Computed values

## TaMo2Se2Te4 in P3m1, neutral Mo-on-Ta antisite, 36-atom cell
DFT-HSE06 results
DOS within ~0.4 eV of E_F: 0.370 states/eV per atom

## tetradymite Bi2Te2S, Br dopant on a Te site (Br(Te)), sublattice concentration 1/14
rVV10 results
ΔE_sub: -0.52 eV

## AgGeAsO5 in C2/c, neutral Ag vacancy defect (Vac(Ag)), 32-site supercell
DFT (LDA) results
total magnetization of the cell: 1 μ_B
highest spin moment of any atom: 0.183 μ_B

## mitrofanovite Pt3Te4 in R-3m, Zr substituting for Pt (next to 3 Pt and 3 Te), 1 in 12
r2SCAN+SOC results
remark: doubtful: it includes the strain energy of another functional's geometry
ΔE_sub: -1.12 eV

## Mn2Cr3AlSe8 in R-3m
PBEsol+U results
highest spin moment of any atom: 4.471 μ_B

## Na2Nb2Se3S(11-20) slab in P3m1, 8.7 Å thick film
HISS results
calculated band gap: 0.96 eV

## CdAt2 in P-3m1, two-dimensional structure, 3-layer slab
rev-vdW-DF2 results
E_vac − E_CBM: 4.48 eV

## RbKZrCl6 in I-4
DFT-PBEsol results
average electronic part of the relative permittivity: 3.014
polarization-averaged long-wavelength refractive index: 1.736
birefringence Δn (n_e − n_o): -0.004

## Cs2RbFeF6 in Fm-3m, neutral Rb self-interstitial (Rb(i)), 30-site supercell
r2SCAN+rVV10 results
total magnetization of the cell: 14 μ_B
highest spin moment of any atom: 4.109 μ_B

## LiPrO2(010) slab in P21/c, 6.0 Å thick film
DFT-PBEsol results
mean distance to the closest neighbouring atom: 1.958 Å
z_max − z_min of the slab's atomic positions: 4.847 Å
closest atom–atom distance: 1.825 Å

## SnTe2(110) slab in Pa-3, 10.6 Å thick film
vdW-DF3-opt2 results
E_vac − E_CBM: 3.93 eV

## Ru2Cl5Br in Amm2, Te dopant on a Cl site (Te(Cl)) (site 1 of 3), sublattice concentration 1/20
HSE06+D3(BJ) results
remark: doubtful: it includes the strain energy of another functional's geometry
ΔE_sub: 0.85 eV

## Au3Ag7In2 in P2/m, Sn dopant on an In site (Sn(In)), sublattice concentration 1/4
SevenNet-0 (machine-learned potential) results
ΔE_sub: 0.01 eV

## BaIr2Sn2 in P4/nmm
DFT-PBEsol results
formation energy per atom: -0.42 eV per atom

## InVO4-V(001) slab, 9.8 Å thick film
rSCAN results
remark: doubtful: it includes the strain energy of another functional's geometry
surface energy: 1.07 J/m^2

## LaIr6Sn4 in P-6m2, neutral Sn vacancy defect (Vac(Sn)) (6-fold site), 33-site supercell
DFT-r2SCAN results
DOS within ~0.4 eV of E_F: 0.534 states/eV per atom

## Ni2In3 in P-3m1, Ta dopant on an In site (Ta(In)) (6-fold site), sublattice concentration 1/18
DFT-PBEsol results
DOS within ~0.4 eV of E_F: 0.382 states/eV per atom

## NbCoP in P-62m
DFT-r2SCAN results
formation energy per atom: -0.80 eV per atom

## CdC4N2H4Cl2 in C2/m
DFT-r2SCAN results
cell parameter a: 12.01 Å
b-axis length: 7.576 Å
lattice constant c: 3.777 Å
density ρ: 2.550 g/cm3
mean distance to the closest neighbouring atom: 1.461 Å
β (conventional cell): 93.15 °
measured: a = 11.962, b = 7.571 Å (single crystal, 295 K, single-crystal X-ray diffraction, on the paper's own axes)

## PdAg2GaF6 in P-1, (110) surface, 9.7 Å film
DFT-r2SCAN results
remark: doubtful: the cells may differ in a second way, such as a distortion that only some of them made, so their differences needn't come from the stated change
DOS within ~0.2 eV of E_F: 0.350 states/eV per atom

## Hf3Rh2NiInAl2 in Cm, neutral antisite Hf on the Al sublattice (Hf(Al)), supercell size: 27 atoms, reference: pure elements
DFT-PBEsol results
formation energy E_f: 1.20 eV

## B5SbAs4 in R3m, neutral As vacancy defect (Vac(As)) (site 2 of 4), supercell size: 30 atoms, reference: pure elements
DFT (LDA) results
remark: doubtful: it includes the strain energy of another functional's geometry
formation energy E_f: 5.90 eV

## FeCo3Ge in Cmcm, (010) surface, 14.1 Å film
DFT-PBEsol results
remark: doubtful
DOS within ~0.2 eV of E_F: 0.712 states/eV per atom

## AgZnGaSe3 in Cm
N12-SX results
calculated band gap: 1.06 eV